{"compound": "CuSe2", "space_group": "Pa-3", "method": "PBE", "a-axis length [angstrom]": 6.176, "density [g cm⁻³]": 6.246, "average nearest-neighbor distance [angstrom]": 2.442, "minimum atomic pair distance r_min [angstrom]": 2.367, "expt.": "a = 6.123 Å (pyrite, synthesized under high pressure)"}
{"compound": "rhombohedral CuMnSe2", "space_group": "R-3m", "method": "PBE", "a-axis length [angstrom]": 3.713, "unit cell dimension c [angstrom]": 18.19, "density [g cm⁻³]": 6.340, "average nearest-neighbor distance [angstrom]": 2.625, "minimum atomic pair distance r_min [angstrom]": 2.624}
{"compound": "tetragonal perovskite lead titanium oxide", "method": "PBE", "a-axis length [angstrom]": 3.842, "unit cell dimension c [angstrom]": 4.759, "density [g cm⁻³]": 7.163, "average nearest-neighbor distance [angstrom]": 1.993, "average distance from Pb to its 4 nearest neighbors [angstrom]": 2.488, "expt.": "a = 3.897, c = 4.144 Å (tetragonal), density = 7.94 g/cm³"}
{"compound": "hexagonal ordered Ta0.2Nb0.8N", "space_group": "P-6m2", "system": "Bi incorporated on the Nb sublattice (Bi_{Nb}) (site 1 of 2), x_Bi = 25%", "method": "PBEsol", "a-axis length [angstrom]": 3.001, "unit cell dimension c [angstrom]": 15.06, "average distance from the dopant site to its 6 nearest neighbors [angstrom]": 2.697, "per-atom volume change ΔV/V_0 [%]": 10.37}
{"compound": "trigonal TiMoS3Se", "space_group": "P3m1", "method": "r2SCAN+D3(BJ)", "a-axis length [angstrom]": 3.276, "unit cell dimension c [angstrom]": 12.37}
{"compound": "cubic PdSe2 (palladium diselenide)", "space_group": "Pa-3", "system": "Sb incorporated on the Se sublattice (Sb_{Se}), x_Sb = 12.5%", "method": "rev-vdW-DF2", "a-axis length [angstrom]": 6.268, "average distance from the dopant site to its 4 nearest neighbors [angstrom]": 2.637, "per-atom volume change ΔV/V_0 [%]": 2.003}
{"compound": "trigonal ordered In0.25Ga0.75Se0.75S0.25", "space_group": "P3m1", "system": "Ge incorporated on the Ga sublattice (Ge_{Ga}) (next to 1 In and 3 Se), 1/12 substitution", "method": "PBE+D3(BJ)", "a-axis length [angstrom]": 3.810, "unit cell dimension c [angstrom]": 15.95, "average distance from the dopant site to its 4 nearest neighbors [angstrom]": 2.583, "per-atom volume change ΔV/V_0 [%]": 0.716}
{"compound": "orthorhombic Li2Se (lithium selenide)", "space_group": "Immm", "system": "at a (110) biaxial strain of +0.5%", "method": "PBE", "a-axis length [angstrom]": 4.237, "lattice constant b [angstrom]": 4.267, "unit cell dimension c [angstrom]": 6.035}
{"compound": "tetragonal CrFeAs", "space_group": "P4/nmm", "method": "PBEsol", "remark": "doubtful", "a-axis length [angstrom]": 3.577, "unit cell dimension c [angstrom]": 5.873, "density [g cm⁻³]": 8.078, "average nearest-neighbor distance [angstrom]": 2.385, "minimum atomic pair distance r_min [angstrom]": 2.379}
{"compound": "InAlPSb", "space_group": "R3m", "system": "Sn substituting for Sb, 1 in 7", "method": "PBEsol", "a-axis length [angstrom]": 4.174, "unit cell dimension c [angstrom]": 21.32, "average distance from the dopant site to its 4 nearest neighbors [angstrom]": 2.676, "per-atom volume change ΔV/V_0 [%]": -0.577}
{"compound": "orthorhombic ordered In0.5Ga0.25Al0.25P", "space_group": "Pmm2", "method": "PBEsol", "a-axis length [angstrom]": 4.000, "lattice constant b [angstrom]": 8.000, "unit cell dimension c [angstrom]": 5.673}
{"compound": "monoclinic Na3Li3CdBr8", "space_group": "C2/m", "method": "PBEsol", "a-axis length [angstrom]": 11.39, "lattice constant b [angstrom]": 11.40, "unit cell dimension c [angstrom]": 7.973}
{"compound": "monoclinic ordered AlP0.5As0.5", "space_group": "Cm", "system": "Ge incorporated on the As sublattice (Ge_{As}) (site 2 of 2), 1/12 substitution", "method": "PBE", "a-axis length [angstrom]": 13.20, "lattice constant b [angstrom]": 3.950, "unit cell dimension c [angstrom]": 6.916, "average distance from the dopant site to its 4 nearest neighbors [angstrom]": 2.474, "per-atom volume change ΔV/V_0 [%]": 0.235}
{"compound": "α-germanium monosulfide", "system": "Se incorporated on the S sublattice (Se_{S}), 1/16 substitution", "method": "r2SCAN+rVV10", "a-axis length [angstrom]": 10.64, "lattice constant b [angstrom]": 3.613, "unit cell dimension c [angstrom]": 4.449, "average distance from the dopant site to its 3 nearest neighbors [angstrom]": 2.544, "per-atom volume change ΔV/V_0 [%]": 0.847}
{"compound": "RbAsF6", "space_group": "R-3", "method": "PBE", "a-axis length [angstrom]": 7.754, "unit cell dimension c [angstrom]": 7.719, "density [g cm⁻³]": 3.400, "average nearest-neighbor distance [angstrom]": 1.937, "minimum atomic pair distance r_min [angstrom]": 1.776, "expt.": "a = 7.497 Å (single crystal, single-crystal X-ray diffraction)"}
{"compound": "MoReS2Te2", "space_group": "Imm2", "system": "P substituting for S (next to 1 Mo and 2 Re), 25% P", "method": "r²SCAN", "a-axis length [angstrom]": 7.051, "lattice constant b [angstrom]": 7.318, "unit cell dimension c [angstrom]": 10.32, "average distance from the dopant site to its 3 nearest neighbors [angstrom]": 2.364, "per-atom volume change ΔV/V_0 [%]": 0.010}